We ran PET-OMat-S (machine-learned potential) on SiO₂ (P2₁, no. 4) and found that its volume per atom is 16 Å³ per atom. Experimentally, SiO2 (P3221) has a volume of 12.54 Å³/atom (diffraction). When Li₃PSe₄ (P4̄3m, no. 215) is calculated with PET-OMAD-S (machine-learned potential), the volume per atom is 30 Å³ per atom. When ZnMnIn₂F₆ (Fm3̄m, no. 225) is calculated with LDA+U, the volume per atom is 14 Å³ per atom. When Mg2WCu3 (P4/mmm) is calculated with WC, the volume per atom is 14 Å³ per atom.